Compound; Space group; System; Functional; Result; experiment
lead hafnate; R3c; start: r²SCAN; G₀W₀@r2SCAN; "lowest direct r2SCAN+G0W0 bandgap 4.46 eV; offset of the smallest direct gap above the band gap in G0W0 starting from r2SCAN 0.00 eV"; PbHfO3 (perovskite, Pbam): band gap = 3.4 eV (optical measurement)
Ba1 Be1 F1 O4 P1; Cc; -; DD-r2SCANH with spin-orbit coupling; DD-r²SCANH direct–fundamental gap difference Eg,dir − Eg 0.25 eV; -
Ba2 I1 N1; P-3m1; -; HSE06; theoretical Eg (direct) 2.27 eV; -
Fe6 Mn6 Si5; I4/mmm; -; GGA-PBE; magnetic moment 0.55 μB/atom; -